Simulation summary

PBE+D3(BJ) gives HfCl4 (hafnium tetrachloride) [P2/c, monoclinic] (remark: doubtful) an atomic volume of 27.3 Å³/atom. In experiments on HfCl4 (P2/c), the volume is 27.35 Å³/atom (diffraction).
PBE+D3(BJ) gives MoBr3 [P63/mcm] an atomic volume of 28.0 Å³/atom. Measurements on MoBr3 (Pmmn) find a volume of 28.70 Å³/atom (298 K, diffraction).
PBEsol predicts that SnSb [Pmna] (-1% biaxial strain in the (001) plane) has an atomic volume of 27.4 Å³/atom. When unstrained SnSb (Fm-3m) is measured, the volume is 28.79 Å³/atom (diffraction).
CHGNet 0.3.0 (machine-learned potential) predicts that FeCoP [Pnma, orthorhombic] has an atomic volume of 10.8 Å³/atom.
PET-MAD-S 1.6+D3(BJ) (machine-learned potential) predicts that ferroelectric lithium niobate [R3c, rhombohedral] (-2% [11-20] uniaxial strain) has an atomic volume of 10.3 Å³/atom. When unstrained LiNbO3 (R3c) is measured, the volume is 10.55 Å³/atom (diffraction).
r2SCAN gives GeSi2 [P-3m1, trigonal] an atomic volume of 21.0 Å³/atom.
PET-MAD-S 1.6 (machine-learned potential) predicts that A15 niobium-germanium has an atomic volume of 17.2 Å³/atom. In the lab, Nb3Ge (Pm-3n) shows a volume of 17.25 Å³/atom (diffraction).
MACE-MPA-0 (machine-learned potential) gives HCrO2 [Pm, monoclinic] (remark: doubtful) an atomic volume of 8.8 Å³/atom. Experimentally, HCrO2 (Pmn21) has a volume of 7.82 Å³/atom (diffraction).
PBE gives Ga3AlO6 [Cm, monoclinic] (+1.5% [001] uniaxial strain) an atomic volume of 10.8 Å³/atom.
rigid-ion Morse (force field) gives SnGe2SiO8 [Cmm2, orthorhombic] an atomic volume of 9.7 Å³/atom.
PBE+D3(BJ) predicts that Ga8Se7S [P3m1, trigonal] (1 GPa) has an atomic volume of 23.5 Å³/atom.
PBEsol predicts that Ba2GaTaO6 [P4/mmm] (+1.2% biaxial strain in the (100) plane) has an atomic volume of 13.3 Å³/atom.
PBEsol predicts that GeSb2SeTe3 [R3m] (-2.4% uniaxial strain along [0001]) has an atomic volume of 27.5 Å³/atom.
PBE gives In2GaAlO6 [P-6m2, hexagonal] an atomic volume of 11.6 Å³/atom.
PET-MAD-S 1.6 (machine-learned potential) predicts that Al2AsN [P4/mmm, tetragonal] has an atomic volume of 13.6 Å³/atom.
vdW-DF-cx gives Se (selenium) [Pmma, orthorhombic] (remark: doubtful: it relaxed to a cell whose proportions differ from the given one's by over 8%) an atomic volume of 22.1 Å³/atom. When Se (P21/c) is measured, the volume is 30.13 Å³/atom (diffraction).
rev-vdW-DF2 gives AlGa5N6 [Amm2, orthorhombic] (1 GPa) an atomic volume of 13.1 Å³/atom.
MS2 predicts that zinc-blende ZnS [F-43m, cubic] has an atomic volume of 19.6 Å³/atom. Measurements on it find a volume of 20.51 Å³/atom (diffraction).
MACE-MPA-0 (machine-learned potential) gives Hf2NbTiO8 [P-42m, tetragonal] (-0.8% [001] uniaxial strain) an atomic volume of 10.8 Å³/atom.
MACE-MPA-0 (machine-learned potential) gives TaNiSi4 [R-3m, rhombohedral] an atomic volume of 14.6 Å³/atom.
Stillinger-Weber (force field) gives CdZn3S3Se [Pm, monoclinic] an atomic volume of 21.9 Å³/atom.
PBE predicts that TiAl2 [Cmmm] has an atomic volume of 16.0 Å³/atom. Experimentally, it has a volume of 16.09 Å³/atom (diffraction).
PBE predicts that BiInO2S [I4mm] has an atomic volume of 17.2 Å³/atom.
PBEsol predicts that Al4HfGeSi2O14 [Cm, monoclinic] has an atomic volume of 10.8 Å³/atom.